Simulation summary

We ran PBE on zinc-blende GaN and found that its volume per atom is 12 Å³/atom. Experiment gives GaN (P63mc) a volume of 11.52 Å³/atom (diffraction).
When Ag3Pt (Pm-3m) is calculated with LDA, the volume per atom is 16 Å³/atom.
We ran EAM (force field) on FeCo2Pd5 intermetallic (Pm) and found that its volume per atom is 14 Å³/atom.
When Cd2HgSeTe2 (P3m1) is calculated with PET-OMat-S+D3(BJ) (machine-learned potential), the volume per atom is 33 Å³/atom.
When Ni3Al4 intermetallic (C2/m) is calculated with EAM (force field), the volume per atom is 14 Å³/atom.
When ordered GaSb0.5As0.25P0.25 (P-42m) is calculated with PBEsol, the volume per atom is 25 Å³/atom.
We ran rigid-ion Morse (force field) on alpha-LiAlO2 (R-3m) and found that its volume per atom is 8 Å³/atom. When LiAlO2 (P41212) is measured, the volume is 10.43 Å³/atom (345 K, diffraction).
We ran PBEsol on Sc4AlInN6 (C2/m) and found that its volume per atom is 11 Å³/atom.
When ordered Ga0.25Al0.75Sb0.25As0.75 (Pm) is calculated with PET-MAD-S 1.6 (machine-learned potential), the volume per atom is 24 Å³/atom.
We ran PBE on Zn2Al5 intermetallic (C2/m) and found that its volume per atom is 16 Å³/atom.
We ran PBE on rutile VO2 (P42/mnm) and found that its volume per atom is 10 Å³/atom. Measurements on it find a volume of 9.77 Å³/atom (diffraction).
We ran MACE-MPA-0 (machine-learned potential) on DyLaRu6BC3 (P-6m2) and found that its volume per atom is 13 Å³/atom.